DFT results

* MgHgO2 (space group P3m1): PBEsol formation energy per atom -1.4 eV per atom
* PbCd2SSe2 (space group I-4m2, tetragonal): SevenNet-l3i5 (machine-learned potential) formation energy per atom -0.5 eV per atom
* cubic BaTiO3 (space group Pm-3m): WC formation energy per atom -3.2 eV per atom; vs experiment: BaTiO3 (P4mm): formation enthalpy = -1659.8 kJ/mol (298 K)
* ordered ZrSSe0.5Te0.5 (space group P3m1, trigonal): PBE (remark: doubtful: it includes the strain energy of another functional's geometry) formation energy per atom -1.4 eV per atom
* ordered Zr0.5Ti0.5Si2 (space group Amm2, orthorhombic): revPBE formation energy per atom -0.6 eV per atom
* L12 Al3Ti (space group Pm-3m, cubic): PBE (remark: doubtful: it includes the strain energy of another functional's geometry) formation energy per atom -0.4 eV per atom; vs experiment: Al3Ti (I4/mmm): formation enthalpy = -147.7 kJ/mol (298 K, direct reaction calorimetry)
* Ni5PtFeMn (space group Pmmm, orthorhombic): SevenNet-0 (machine-learned potential) formation energy per atom -0.1 eV per atom
* CoRuSi2Ge2 (space group R-3m): PBE formation energy per atom -0.1 eV per atom
* Pb3Rh9Eu3Ge2 (space group P-62m, hexagonal): PBE+U formation energy per atom -0.4 eV per atom
* MoTiZrC (space group P-6m2, hexagonal): LDA formation energy per atom -0.3 eV per atom
* MoSSe (space group P-3m1, trigonal): PET-MAD-S 1.6+D3(BJ) (machine-learned potential) formation energy per atom -0.9 eV per atom
* ordered WGe0.5Si0.5O4 (space group C2/m, monoclinic): PBEsol (remark: doubtful: it includes the strain energy of another functional's geometry) formation energy per atom -2.0 eV per atom
* NiCo2Cu (space group I4/mmm, tetragonal): SevenNet-l3i5 (machine-learned potential) formation energy per atom 0.0 eV per atom
* B2NP (space group R3m, rhombohedral): LDA formation energy per atom -0.5 eV per atom
* Co2OS (space group P-6m2): BLYP formation energy per atom -0.4 eV per atom
* ZnBeO2 (space group I-42d, tetragonal): SevenNet-0 (machine-learned potential) formation energy per atom -2.1 eV per atom
* V2Se5 (space group Pbam): LAK (remark: doubtful: it includes the strain energy of another functional's geometry) formation energy per atom -0.2 eV per atom
* ordered Sn0.25Si0.75C (space group P-43m, cubic): r2SCAN formation energy per atom 0.0 eV per atom
* Bi4Te2Se (space group R-3m, rhombohedral): PBEsol formation energy per atom -0.2 eV per atom
* PbSiCSn (space group P3m1, trigonal): LDA (remark: doubtful: it includes the strain energy of another functional's geometry) formation energy per atom 0.8 eV per atom
* A15 Ti3Ir (space group Pm-3n): r2SCAN formation energy per atom -0.6 eV per atom
* SnRbCsFI5 (space group Imm2, orthorhombic): r2SCAN formation energy per atom -1.5 eV per atom
* PdTi2ZrSi4 (space group Pm, monoclinic): revPBE (remark: doubtful: it includes the strain energy of another functional's geometry) formation energy per atom -0.6 eV per atom
* ordered Cd0.5Mg0.5SnO2 (space group P4mm, tetragonal): rev-vdW-DF2 formation energy per atom -1.5 eV per atom